Computed values

rVV10+SOC gives orthorhombic Ca1 Mg1 S1 Te1 (Amm2) (with the lattice vectors of MgCdSTe) a calculated minimum direct band gap of 0.863 eV.
GW (G0W0@r²SCAN) gives trigonal cesium lithium zirconium fluoride CsLiZrF6 (P312) ((0001)-plane biaxial strain: +1.5%) a calculated minimum direct band gap of 10.76 eV.
HSE06+D3 predicts that orthorhombic F5 I1 (Cmc2_1) (at 1 GPa) has a calculated minimum direct band gap of 6.461 eV.
r2SCAN predicts that trigonal gallium aluminum nitride Ga2AlN3 (P3m1) has a calculated minimum direct band gap of 2.889 eV. In the lab, Ga2AlN3 (alloy, P63mc) shows a band gap of 4.09 eV (film, photoluminescence peak).
HSE06 predicts that rhombohedral barium strontium tin fluoride BaSrSn2F12 (R-3m) has a calculated minimum direct band gap of 7.353 eV.
LDA gives triclinic C4H5N3Te (P-1) a calculated minimum direct band gap of 2.587 eV.
rev-vdW-DF2 gives monoclinic N (P2_1) (at 1 GPa) a calculated minimum direct band gap of 6.953 eV. In experiments on N2 (Pa-3), the optical gap is 8.5 eV (film, 6 K, VUV absorption).
HSE06 gives rhombohedral Al3 As1 Ga4 P6 (R3m) ((10-10)-plane biaxial strain: +1%) a calculated minimum direct band gap of 2.445 eV.
PBEsol gives rhombohedral Be2 Mg3 Se2 Te3 (R3m) ((0001)-plane biaxial strain: +2%) a calculated minimum direct band gap of 1.434 eV.
LDA predicts that cubic Br6 Sb1 Tl3 (Fm-3m) has a calculated minimum direct band gap of 0.797 eV.
M06-SX predicts that triclinic Cd2 S3 Se3 Zn4 (P1) has a calculated minimum direct band gap of 2.446 eV.
r2SCAN gives rhombohedral lead magnesium selenide Pb3Mg2Se5 (R-3m) (with the lattice vectors of Pb3Cd2Se5) a calculated minimum direct band gap of 0.996 eV.
GW (G0W0@HSE06) gives monoclinic lead zinc selenide Pb5ZnSe6 (C2/m) (ε = +3% along [001], all other strain components zero) a calculated minimum direct band gap of 1.168 eV.
LDA gives monoclinic lead fluoride PbF4 (C2/c) a calculated minimum direct band gap of 1.052 eV.
HSE06 gives hexagonal magnesium molybdenum nitride MgMoN2 (P6_3/mmc) a calculated minimum direct band gap of 2.389 eV.
evGW0@PBEsol predicts that rhombohedral cesium bismuth selenide CsBiSe2 (R3m) has a calculated minimum direct band gap of 2.032 eV.
HSE06 predicts that cubic cesium potassium bismuth bromide Cs2KBiBr6 (Fm-3m) has a calculated minimum direct band gap of 4.307 eV.
mBJ gives monoclinic Ge3 Si5 Sn2 (Cm) (ε = +1.5% along [001], all other strain components zero) a calculated minimum direct band gap of 0.817 eV.
vdW-DF-cx predicts that monoclinic F6 N1 O2 Ta1 (C2/m) (at 1 GPa) has a calculated minimum direct band gap of 3.217 eV.
DD-r²SCANH predicts that wurtzite-derived Zn2PN3 (-2.4% uniaxial strain parallel to [100]) has a calculated minimum direct band gap of 5.444 eV.
HSE06+D3(BJ) gives triclinic C3H20Cl2N2O5Pt (P-1) (at 1.5 GPa) a calculated minimum direct band gap of 3.785 eV.
HSE06+D3(BJ) gives triclinic C8H14O4 (P1) (at 0.5 GPa) a calculated minimum direct band gap of 6.892 eV and a mh* (harmonic average over directions) of 2.764 m_0.
r²SCAN+D3(BJ) gives C17H22B10 (P-1) (remark: doubtful: the cell isn't fully relaxed) a calculated minimum direct band gap of 2.205 eV.
HSE06+D3(BJ) predicts that ZrSeTe (P3m1) (remark: doubtful) has a calculated minimum direct band gap of 1.012 eV.
r2SCAN gives BiInF6 (R-3) a calculated minimum direct band gap of 5.150 eV.
HSE06 gives tetragonal potassium lithium scandium bromide K2LiScBr6 (I4/m) a calculated minimum direct band gap of 4.575 eV.
HSE06 predicts that rhombohedral Mg1 S6 Se1 Zn6 (R3m) has a calculated minimum direct band gap of 2.798 eV.
HSE06 predicts that triclinic Cu2 Hg1 S2 Se1 Si1 Te1 (P1) has a calculated minimum direct band gap of 1.178 eV.
MS2 gives orthorhombic Al1 As2 Ga3 P2 (Fmm2) ((100)-plane biaxial strain: +1%) a calculated minimum direct band gap of 1.683 eV.
HSE06 gives monoclinic Au2 Cd1 Se3 Si1 Te1 (Cm) a calculated minimum direct band gap of 0.797 eV and a mh* (harmonic average over directions) of 0.528 m_0.
HSE06 predicts that triclinic Hg1 Li2 Se1 Si1 Te3 (P1) has a calculated minimum direct band gap of 1.679 eV.
vdW-DF-cx predicts that GaBr2 (Cm) has a calculated minimum direct band gap of 2.934 eV.